Compound; Space group; System; measured; Theory; Remark; Result
PtGeSb(001) slab; P2_1/c; 11.7 Å film; -; hybrid DFT (HSE06); -; calculated bandgap energy 0.0 eV
TaNi4P2(001) slab; P4_2/mnm; 7.0 Å film; -; hybrid DFT (HSE06); -; WF 4.8 eV
V6Ga2C; -; (101) film, about 9 Å thick (on the ordered crystal's own axes), with W for the outermost V; -; DFT (PBEsol); -; "nearest-neighbor distance averaged over all atoms 2.150 Å; thickness between the outermost atoms 7.528 Å; nearest-neighbour distance from a substitution site to the rest of the slab 1.964 Å"
ZrNi2Si; P63/mmc; (10-10) surface, 10.2 Å film; -; r2SCAN+rVV10; -; WF 3.7 eV
Gd2O2Te; I4/mmm; -; -; DFT (r2SCAN); -; calculated bandgap energy 1.4 eV
La4PdZn; P4/mcc; Au dopant on a Pd site, 1 in 4; -; EV93; -; electronic DOS in a window of about ±0.4 eV centered on the Fermi energy 1.338 states/eV per atom
MgAl2O4; Cmcm; Ni dopant on a Mg site, 1 in 6; -; DFT-LDA; doubtful: it includes the strain energy of another functional's geometry; substitutional energy 4.8 eV
La4MnOSe6; P6_3mc; Sb dopant on a Se site (5-fold site), 1 in 12; -; HSEsol; -; "calculated maximum gap around the Fermi energy 1.075 eV; calculated energy of the lowest unoccupied state relative to the highest occupied state 0.530 eV; net spin magnetisation per cell 9 μ_B; maximum local spin moment 4.409 μ_B"
CsCo3O6; C2/m; neutral vacant O site (site 1 of 2), 30-atom cell, from the pure elements; -; DFT-LDA; doubtful: it includes the strain energy of another functional's geometry; defect formation energy 3.3 eV
SnGe2(110) slab; Imma; 4.0 Å film, hydrogen-capped; -; DFT (PBEsol); -; surface formation energy with respect to the bulk and H2 molecules 0.382 J/m2
Ag12Zn3Ga; P4/mmm; neutral vacant Zn site (site 2 of 2), 32-atom cell; -; DFT (PBEsol); -; electronic DOS in a window of about ±0.4 eV centered on the Fermi energy 0.271 states/eV per atom
TiS3; P2_1/m; Mo dopant on a Ti site, 1 in 8; -; DFT-LDA; -; calculated energy of the lowest unoccupied state relative to the highest occupied state 0.087 eV
Ag2HgSiSe3Te; Cm; -; -; r2SCAN+SOC; doubtful: it includes the strain energy of another functional's geometry; formation enthalpy -0.3 eV/atom
α-ThCl4(100) slab; -; 6.4 Å film; -; r2SCAN+D4; doubtful: the cells may differ in a second way, such as a distortion that only some of them made, so their differences needn't come from the stated change; surface energy per unit area 0.2 J/m2
TiIrGe; P-6m2; (11-20) surface, 10.6 Å film; bulk TiIrGe (Pnma): band gap 0 eV (a metal, no gap); hybrid DFT (HSE06); -; calculated bandgap energy 0.0 eV
Hf2ZrTi7Zn10; I4mm; -; -; DFT (r2SCAN); -; "theoretical density 7.450 g cm⁻³; nearest-neighbor distance averaged over all atoms 2.714 Å; lattice parameter a 4.482 Å; c-axis length 31.88 Å; avg. distance from Zr to its 8 NNs 2.803 Å; avg. distance from Ti to its 8 NNs 2.719 Å"
Zr2Cu(110) slab; I4/mmm; 4.5 Å film; -; DFT (r2SCAN); -; surface energy per unit area 1.8 J/m2
TaRh3; R-3m; (0001) surface, 11.0 Å film; -; r2SCAN+SOC; -; surface energy per unit area 2.5 J/m2
TiAl; I4_1/amd; neutral Ti-on-Al antisite, 36-atom cell; -; DFT (r2SCAN); -; "mean outward displacement of first-shell atoms from the defect site 0.006 Å; greatest distance moved by any host atom 0.022 Å"
KNaSmNbO5; P4/nmm; -; -; DFT (PBEsol); -; "calculated maximum gap around the Fermi energy 1.667 eV; calculated energy of the lowest unoccupied state relative to the highest occupied state 0.000 eV"
TaRu3Ge2(110) slab; P4/mmm; 8.5 Å film; -; PET-OMAD-S (machine-learned potential); -; surface energy per unit area 1.7 J/m2
Al4SnSiSe2; I-4; -; -; BLYP; doubtful: it includes the strain energy of another functional's geometry; E_mix (ref. Al2SiSe and Al2SnSe, both I-42d) 12.72 meV per atom
chalcopyrite CdSnP2; I-42d; Ni substituting for Sn, 1 in 8; -; MACE-MPA-0 (machine-learned potential); -; substitutional energy 0.5 eV
ordered Hf3In0.5Al0.5; P4/mmm; neutral Al-on-Hf antisite (next to 4 Al and 8 Hf), 32-atom cell, from the pure elements; -; SevenNet-l3i5 (machine-learned potential); -; defect formation energy -0.6 eV